Calculations on Ni5PdTi2 in No. 139 with LDA yield a density of states N(E) averaged over approximately EF ± 0.4 eV of 0.893 states/eV per atom.
Calculations on GaPSeSi in No. 156 with rev-vdW-DF2 yield a compression modulus of 35 GPa.
Calculations on LiKMoO4 in I-4 with r2SCAN (remark: without LO-TO splitting) yield a highest-frequency Γ mode without LO–TO splitting of 922 cm⁻¹.
With WC, we obtain for L12 AlPt3 a density of states N(E) averaged over approximately EF ± 0.2 eV of 0.669 states/eV per atom and a mean magnitude of the group velocity on the Fermi surface of 3.835 10⁵ m/s.
With HSE06, we obtain for cubic Laves phase Co2Nb (+2% uniaxial deformation along [111]) a lowest zone-center optical phonon frequency (negative if imaginary) of -108.5 cm⁻¹.
With HISS, we obtain for Cu2SSeSnTe2Zn in No. 8 a cell volume per atom of 24.9 Å^3/atom.
Calculations on AgBC4P4 in No. 215 with AM05 yield a relative permittivity εr (electronic contribution, averaged over directions) of 3.706, a long-wavelength refractive index n∞ averaged over polarisation directions of 1.925 and a birefringence (ne − no) of 0.000.
Calculations on MgRh3Sr2 in No. 166 with PET-OMat-S (machine-learned potential) yield a highest zone-center phonon frequency of the computed cell of 282.3 cm⁻¹.
Calculations on Mo3W in No. 65 with HSE06 (remark: without LO-TO splitting) yield a highest-frequency Γ mode without LO–TO splitting of 267 cm⁻¹.
With LDA, we obtain for Ca2HfZr3Ir4 in C222 a density of states N(E) averaged over approximately EF ± 0.4 eV of 0.646 states/eV per atom.
Calculations on AuLiO2Te2Y2 in No. 115 with r2SCAN yield a theoretical density of 7.009 g/cm3, a mean nearest-neighbour distance of 2.540 Å, a cell length a of 4.036 Å, a cell length c of 9.727 Å and a mean distance d_avg of the 4 nearest atoms from the Y site of 2.273 Å.
With HSE03, we obtain for Al2BAs3 in Imm2 (-0.5% biaxial strain in the (100) plane) a calculated smallest direct gap of 1.601 eV, an E_strained − E_unstrained of 0.687 meV atom⁻¹ and a ⟨σ∥⟩ (tension positive) of -1.118 GPa.
With WC, we obtain for VZn2 in No. 191 (with the lattice vectors of VCu2) a net magnetic moment μ of 0.38 Bohr magnetons per atom.
Calculations on Ca2Pt3Rh in No. 166 with r2SCAN yield a lowest zone-center optical phonon frequency (negative if imaginary) of 79.38 cm⁻¹.
With r2SCAN, we obtain for RbKZnSn in P21/m (+3.6% biaxial strain in the (001) plane) a cell volume per atom of 38.4 Å^3/atom.
Calculations on AsMg2Na2Sb in No. 99 with PBEsol yield a compression modulus of 32 GPa.
Calculations on ScHfRuCu in F-43m with MACE-MPA-0 (machine-learned potential) (remark: without LO-TO splitting) yield a highest-frequency Γ mode without LO–TO splitting of 210 cm⁻¹.
With r2SCAN, we obtain for Ba3Br4I4Sr in No. 6 a low-frequency dielectric constant of 10.1.
With PBEsol, we obtain for AuCu2Mg in No. 119 a cell volume per atom of 14.2 Å^3/atom.
Calculations on CdSe2Te2Zn3 in No. 160 with Stillinger-Weber (force field) (remark: without LO-TO splitting) yield a highest-frequency Γ mode without LO–TO splitting of 309 cm⁻¹.
Calculations on CdHgMg2Se4 in No. 121 with PBEsol yield a compression modulus of 49 GPa.
When HfSe2 (P-3m1) is measured, the band gap is 1.31 eV (20 K, transmittance and thermoreflectance). Calculations on 1T-HfSe2 in P-3m1 with HSEsol yield a calculated band gap Eg of 1.08 eV.
With SCAN, we obtain for AlSb3Zr2 in No. 115 a formation energy from the elements of -0.64 eV per atom.
Calculations on Cl in No. 64 (at 2 GPa) with HISS yield a calculated band gap Eg of 5.03 eV.
Calculations on AsNb2P5Ta2V2 in No. 8 with LDA (remark: doubtful: it includes the strain energy of another functional's geometry) yield a formation energy from the elements of -0.94 eV per atom.
With r2SCAN, we obtain for AsBr2Cd3Cl in No. 6 (with the lattice vectors of Cd3SbBr2Cl) a lowest zone-center optical phonon frequency (negative if imaginary) of 30.87 cm⁻¹.
Calculations on C2Cs2MgO6 in No. 166 with r2SCAN (remark: doubtful: it relaxed to a cell whose proportions differ from the given one's by over 8%; without LO-TO splitting) yield a highest-frequency Γ mode without LO–TO splitting of 1417 cm⁻¹.
Calculations on Rb2SrOsO6 in Fm-3m with SevenNet-l3i5+D3(BJ) (machine-learned potential) yield a formation energy from the elements of -1.70 eV per atom.
Calculations on HgZn2CdSSe3 in Cm (+0.75% biaxial strain in the (001) plane) with r2SCANh yield a calculated band gap Eg of 1.32 eV.
With GAM, we obtain for HfZrNi4B4 in Cmmm (+1.2% shear strain between [001] and [010]) a density of states N(E) averaged over approximately EF ± 0.2 eV of 0.538 states/eV per atom, an E_strained − E_unstrained of 0.986 meV atom⁻¹ and a σ_shear of 2.668 GPa.
With MACE-MPA-0 (machine-learned potential), we obtain for MgS2Se3Zn4 in No. 160 a cell volume per atom of 23.0 Å^3/atom.
With M05-2X, we obtain for H6PdRb2 in No. 225 (+0.8% uniaxial deformation along [110]) a calculated smallest direct gap of 6.697 eV.